DFT results

Formula & Symmetry & Case & lab value & Theory & Remark & Result \\
\hline
BiNaO$_6$Zr$_2$ & P4mm, No. 99 & in the NaBiTi$_2$O$_6$ lattice & - & DFT-r2SCAN & doubtful: it relaxed to a cell whose proportions differ from the given one's by over 8% & computed E$_{gap}$ 3.4 eV \\
ordered Hf$_{0.25}$Zr$_{0.75}$O$_2$ & Amm2, No. 38 & - & - & SevenNet-0 (machine-learned potential) & - & E$_{form}$ -3.4 eV/atom \\
ReV$_4$W$_3$Zr$_4$ & C2/m, No. 12 & - & - & PET-OMat-S (machine-learned potential) & - & shear modulus (VRH average) 49.64 GPa; Young's modulus (Voigt–Reuss–Hill average) 135.2 GPa \\
In$_2$N$_4$ScY & Fmmm, No. 69 & under uniaxial strain of +3% in the [010] direction & - & DFT-PBE & - & hole conductivity effective mass (directional harmonic mean) 0.488 m0; total energy per atom referenced to zero strain 6.066 meV atom⁻¹; tension-positive uniaxial stress 4.795 GPa \\
GeZrO3 & I4/m & - & - & DFT (LDA) & doubtful: it includes the strain energy of another functional's geometry & E$_{form}$ -2.6 eV/atom \\
Sb$_2$Se$_2$Te & - & two-dimensional crystal, ε$_{biax}$ = +1.5% in plane & - & revPBE+SOC & doubtful & ionization potential 5.4 eV \\
FeNaO$_2$ & C2/m, No. 12 & -2% biaxial strain parallel to (001) & unstrained FeNaO2 (R-3m): saturation moment per atom 1.25 μB (in a saturating field, pulsed-field magnetization to 25 T) & PBEsol+U & - & total magnetic moment per atom 0.0 μB per atom \\
Ge$_5$Sn & Imm2, No. 44 & - & - & DFT (LDA) & - & volume 25 Å³ per atom \\
Cu$_6$MoTi & Pmm2, No. 25 & - & - & DFT-r2SCAN & - & volume 13 Å³ per atom \\
AlSb$_2$Tl & P$\bar{4}$m2, No. 115 & - & - & DFT-PBE & - & bulk modulus K 38 GPa \\
ordered Ga$_{0.5}$Al$_{0.5}$P & R3m, No. 160 & - & - & DFT-PBEsol & - & transverse wave speed c$_T$ in a polycrystalline solid 3.889 km s⁻¹; elastic-constant Debye temperature T$_D$ 471.9 K \\
SnSeTe & - & sheet & - & DFT-PBEsol & doubtful & work function Φ 4.9 eV \\